First-principles data

crystal & space group & case & method & remark & result & measured \\
\hline
Hf2CSe & P63/mmc & neutral vacancy on the Hf sublattice, 32-atom host supercell, chemical potentials taken from the elemental phases & TM & doubtful: it includes the strain energy of another functional's geometry & defect formation energy 4.23 eV & - \\
SrGeN2 & P21/c & (001) surface plane, 13.1 Å thin film & HSE06 & - & computed Eg 2.52 eV & - \\
Zn4CdIn3Ga4 & I4mm & - & r2SCAN+D3(BJ)-ATM & - & density of states within about 0.4 eV of the Fermi energy 0.364 states/eV per atom & - \\
Pd2AgSn4 & R-3m & - & r2SCAN+SOC & - & density of states within about 0.4 eV of the Fermi energy 0.365 states/eV per atom & - \\
CaNiAl & Pbcm & - & r2SCAN & - & density of states within about 0.4 eV of the Fermi energy 0.485 states/eV per atom & - \\
MgTmSn & I4/mmm & - & r2SCAN & - & density of states within about 0.2 eV of the Fermi energy 1.236 states/eV per atom; near-EF spin polarization -72.46 %; maximum local spin moment 1.516 Bohr magnetons & ordered moment = 6.73 μB (for Tm, 2 K, neutron powder diffraction) \\
Ba2VS4 & P21/m & neutral vacancy on the S sublattice (site 1 of 3), 28-site supercell & r2SCAN & - & density of states within about 0.4 eV of the Fermi energy 0.274 states/eV per atom; near-EF spin polarization 99.85 %; total spin moment per cell 6 Bohr magnetons; maximum local spin moment 1.683 Bohr magnetons & - \\
La3RhAl3Sn2 & P31m & Sb incorporated on the Sn sublattice, 1 in every 6 substituted & PET-OMAD-S (machine-learned potential) & - & substitutional energy -0.41 eV & - \\
Sr3Cu2O7 & I4/mmm & Ba substituting for Sr (9-fold site), 1 in 12 & HSE06 & - & substitutional energy 0.42 eV & - \\
ZrAuGa & F-43m & - & LDA & - & conduction-band effective mass 0.37 m_0 & - \\
kesterite copper zinc tin selenide & - & Mo incorporated on the Cu sublattice (site 1 of 2), 1 in every 8 substituted & PET-OMat-S (machine-learned potential) & - & substitutional energy 2.17 eV & - \\
SrCaMgPAs & Cmc21 & neutral vacancy on the Sr sublattice, 60-site supercell & r2SCAN & - & mean outward displacement of first-shell atoms from the defect site -0.004 Å; maximum atomic displacement in the host lattice 0.361 Å & - \\
ordered InAs0.4Sb0.6 & Cm & (010) surface plane, 4.5 Å thin film & r2SCAN & - & γ_surf 0.39 J/m² & - \\
Ta3W2Ru & P4/mmm & - & PBEsol & - & density of states within about 0.2 eV of the Fermi energy 0.545 states/eV per atom & - \\
Ag2MoBr6 & - & neutral vacancy on the Ag sublattice in a sheet, 36-site supercell & HSE03 & doubtful: this k-mesh is coarse for a metal & E_vac − EF 6.76 eV & - \\
Ba2IrMnO6 & Fm-3m & neutral vacancy on the Ir sublattice, 40-atom host supercell, chemical potentials taken from the elemental phases & PBEsol & doubtful: the cells may be in different spin or electronic states, so their differences needn't come from the stated change & defect formation energy 2.07 eV & - \\
ZrIn2Al & I4/mmm & Zn incorporated on the Al sublattice, 1 in every 9 substituted & HSE06 & - & substitutional energy 0.41 eV & - \\
Ba2OsInO6 & Fm-3m & Sr incorporated on the Ba sublattice, 1 in every 8 substituted & PBEsol & not the ground state & substitutional energy 0.22 eV & - \\
Pt5GaP & P4/mmm & neutral native Pt interstitial, 28-atom host supercell, chemical potentials taken from the elemental phases & HSE06 & doubtful: it includes the strain energy of another functional's geometry & defect formation energy 3.28 eV & - \\
V5O12 & P1 & - & r2SCAN+D3(BJ)-ATM & - & maximum local spin moment 0.626 Bohr magnetons & - \\
SrMgPd2Ga & I-4m2 & Zn incorporated on the Ga sublattice, 1 in every 5 substituted & PBEsol & - & substitutional energy 0.44 eV & - \\
Cu2Si & P-62m & neutral Cu vacancy (12-fold site), 27-atom cell & HSE06 & - & density of states within about 0.4 eV of the Fermi energy 0.207 states/eV per atom & - \\
RhCo & I41/amd & (101) surface plane, 13.0 Å thin film & HSE12s & - & magnetic moment 1.66 μB per atom & - \\
BaIr2O6 & P-31m & neutral native O interstitial, 27-atom host supercell, chemical potentials taken from the elemental phases & BLYP & doubtful: it includes the strain energy of another functional's geometry & defect formation energy 1.16 eV & - \\
Sr3Fe3Si2NbO14 & P321 & - & HISS & not the ground state & computed widest band gap in the vicinity of the Fermi level 4.651 eV; computed energy gap between occupied and unoccupied states 4.651 eV; maximum local spin moment 4.078 Bohr magnetons & ordered moment = 3.87 μB (for Fe, 1.8 K, neutron powder diffraction) \\
NbAuSe2 & P63/mmc & (11-20) surface plane, 8.5 Å thin film & optB88-vdW & doubtful: it includes the strain energy of another functional's geometry & γ_surf 1.04 J/m² & - \\
SrNiCuSi & P-6m2 & neutral interstitial O, 32-site supercell & r2SCAN & - & maximum atomic displacement in the host lattice 0.416 Å & - \\
HfTiSnSe2S4 & Cm & - & r2SCAN+D3(BJ) & - & atomic volume 22.8 Å³/atom & - \\
strontium trisulfide & Aea2 & (100) surface plane, 10.1 Å thin film & r2SCAN & - & computed Eg 1.33 eV & - \\
ZrBr2I2 & C2/c & - & rVV10 & - & a-axis length 13.03 Å; b 7.938 Å; c-axis lattice parameter 7.014 Å & - \\
Hf2CSb & P63/mmc & neutral antisite Hf on the Sb sublattice, 32-atom host supercell, chemical potentials taken from the elemental phases & MS0 & doubtful: it includes the strain energy of another functional's geometry & defect formation energy 2.33 eV & - \\
BaLa5Sb6 & C2/m & K substituting for La (site 3 of 3), 1 in 15 & PBEsol & - & substitutional energy 3.41 eV & - \\